DFT results

formula  symmetry  experimental value  functional  result
uranium tetraboride  No. 127  a = 7.08, c = 3.98 Å (D1e)  rev-vdW-DF2  a 7.010 Å; unit-cell parameter c 3.941 Å
CrB-type NbB  Cmcm  a = 3.296, b = 8.722, c = 3.165 Å (polycrystal, 295 K, powder X-ray diffraction, on the paper's own axes)  r²SCAN+D3  a 3.284 Å; unit-cell edge length b 8.707 Å; unit-cell parameter c 3.154 Å
B2 CoTi  -  a = 2.996 Å (CsCl type (B2))  revPBE+D3  a 2.928 Å
pyrite-type SiAs2  Pa-3  a = 6.023 Å (diffraction)  r²SCAN  a 6.055 Å
beta-magnesium molybdate  -  -  r²SCAN  a 10.279 Å; unit-cell edge length b 9.264 Å; unit-cell parameter c 7.036 Å; lattice angle β 107.17 degrees
alpha-manganese molybdate  -  a = 10.469, b = 9.516, c = 7.143 Å (single crystal, single-crystal X-ray diffraction, on the paper's own axes)  PBE+U  a 10.680 Å; unit-cell edge length b 9.712 Å; unit-cell parameter c 7.256 Å; lattice angle β 105.63 degrees
GaZr2  No. 140  a = 6.712, c = 5.443 Å (CuAl2 type)  PBE  a 6.711 Å; unit-cell parameter c 5.456 Å
beta-beryllium iodide  -  a = 12.19, c = 21.325 Å (diffraction)  BEEF-vdW  a 12.978 Å; unit-cell parameter c 21.245 Å
InKSe2  No. 15  -  PBE  a 11.668 Å; unit-cell edge length b 11.683 Å; unit-cell parameter c 15.939 Å; lattice angle β 99.59 degrees
trigonal Se  P3221  a = 4.36, c = 4.96 Å (γ)  LDA  a 3.945 Å; unit-cell parameter c 5.121 Å
cubic perovskite cesium calcium chloride  -  a = 5.399 Å (cubic perovskite, 260 K, neutron powder diffraction)  PBE  a 5.464 Å
CuBaTeF  No. 129  a = 4.43, c = 9.371 Å (cell quoted from ICSD entry 245624)  revPBE+D3  a 4.368 Å; unit-cell parameter c 9.352 Å